Crystal; Symmetry; Case; Functional; Remark; Result; observed
cubic Li3Bi; Fm-3m; +2.4% biaxial strain in the (001) plane; PBE+D3(BJ); -; lowest Γ-point phonon frequency excluding acoustic modes (imaginary reported as negative) 170.8 cm^-1; -
HoB2; P6/mmm; -; GGA-PBEsol; -; computed E_gap 0.00 eV; -
CsKMnF6; F-43m; -; GGA-PBEsol; -; net magnetization 0.33 μ_B/atom; -
Ga7P6As; R3m; -; GFN1-xTB (tight binding); -; mean atomic volume 22.7 Å3/atom; -
α-GaPO4; P3_121; +4.5% [1-100]/[0001] shear strain; GGA-PBE; -; "mean nearest-neighbour distance 1.595 Å; shortest center-to-vertex distance in the Ga coordination polyhedron 1.836 Å; d_max from Ga to its first coordination shell 1.853 Å"; -
CsSnI2Br perovskite; P4/mmm; uniaxial ε_[100] = +2%, ε⊥ = 0; GGA-PBEsol; -; uniaxial stress σ (positive in tension) 0.830 GPa; -
In4Ga3As7; R3m; -2% biaxial strain in the (0001) plane; GGA-PBEsol; -; strain perpendicular to the (0001) plane 1.125 %; -
ordered CuIn0.5Al0.5O2; P-3m1; +2.4% strain applied along the [1-100] axis; r²SCAN; -; "strain energy 3.214 meV/atom; uniaxial stress σ (positive in tension) 3.574 GPa"; -
NaCuH2Se2; Pccm; constrained to the NaCuH2S2 lattice; HSE; -; computed E_gap 2.63 eV; -
hexagonal α-Al2S3; -; -; PET-MAD-S 1.6 (machine-learned potential); -; mean atomic volume 21.3 Å3/atom; -
PbZnS2; P3m1; -; GGA-PBE; -; hole conductivity effective mass (directional harmonic mean) 0.618 m0; -
ZnGeO2; C2/m; at 3 GPa; DFT-LDA; -; mean atomic volume 10.9 Å3/atom; -
Cu4PbP10; R3m; -; GGA-PBEsol; -; "lattice constant a 7.288 Å; unit-cell edge length c 17.79 Å; D_calc 4.695 g/cc; mean nearest-neighbour distance 2.238 Å"; -
ordered SnS0.5Se0.5; R-3m; under biaxial strain of -0.5% in the (11-20) plane; GGA-PBEsol; -; "unit-cell edge length c 20.14 Å; D_calc 5.823 g/cc; mean nearest-neighbour distance 2.888 Å; shortest center-to-vertex distance in the S coordination polyhedron 2.867 Å; d_max from S to its first coordination shell 2.882 Å; strain perpendicular to the (11-20) plane 0.410 %"; -
ordered Hf0.5Zr0.5Se2; P-4m2; -; GW (G0W0 from PBE); -; computed E_gap 0.77 eV; -
AuNiSn2; P-31m; -; GGA-PBE; doubtful; density of states within about 0.4 eV of the Fermi energy 0.442 states/eV per atom; -
Tl2LaLuS4; C2/m; -; r²SCAN; -; hole conductivity effective mass (directional harmonic mean) 0.418 m0; -
AlP; P6_3/mmc; -; GGA-PBE; -; density of states within about 0.2 eV of the Fermi energy 0.149 states/eV per atom; -
spinel CdIn2S4; -; -; MACE-MPA-0 (machine-learned potential); -; mean atomic volume 23.7 Å3/atom; volume 22.48 Å³/atom (diffraction)
WMo7Ir5Pt3; Pm; +2% strain applied along the [001] axis; GGA-PBEsol; -; "d_max from Mo to its first coordination shell 2.856 Å; strain averaged over the two transverse directions -0.499 %"; -
2H-WS2; P6_3/mmc; uniaxial ε_[11-20] = -2.25%, ε⊥ = 0; SevenNet-l3i5+D3(BJ) (machine-learned potential); without LO-TO splitting; highest Γ-point phonon frequency 447 cm^-1; WS2 (P63/mmc): highest zone-centre phonon 438 cm⁻¹ (at 300 K, by infrared reflectance, on a pressed pellet)
LiAgTa2O6; R3; -; GGA-PBE; -; electron band mass 0.99 m0; -
Bi2Te3; -; freestanding sheet; GGA-PBE; -; electron affinity (EA) 4.11 eV; -
CrMoC2; P4/mmm; constrained to the CrTaC2 lattice; GGA-PBEsol; -; "mean nearest-neighbour distance 2.147 Å; mean distance between the molybdenum site and the 6 closest atoms 2.156 Å"; -